alpha-Li2IrO3 (space group C2/m)
functional: r2SCANh
spin magnetic moment μ_S on the iridium atom: 0.00 Bohr magnetons
experiment: ordered moment 0.4 μB (for Ir, 5.9 K, neutron powder diffraction)

honeycomb Na₂IrO₃
functional: PBE0
spin magnetic moment μ_S on the iridium atom: 0.49 Bohr magnetons
experiment: ordered moment 0.22 μB (for Ir, zigzag order, neutron diffraction)

B2 ZrIr
functional: OFR2
spin magnetic moment μ_S on the iridium atom: 0.00 Bohr magnetons

CaIrO3 (space group Cmcm)
functional: r2SCANh
spin magnetic moment μ_S on the iridium atom: 0.46 Bohr magnetons

cubic perovskite BaIrO₃
functional: HSEsol
spin magnetic moment μ_S on the iridium atom: 0.46 Bohr magnetons

CsCl-type LuIr
functional: rev-vdW-DF2
spin magnetic moment μ_S on the iridium atom: 0.00 Bohr magnetons

HoIr (space group Pm-3m)
functional: DFT (LDA)
remark: 4f moments left out
spin magnetic moment μ_S on the iridium atom: 0.00 Bohr magnetons

rutile IrO₂
functional: rVV10
spin magnetic moment μ_S on the iridium atom: 0.00 Bohr magnetons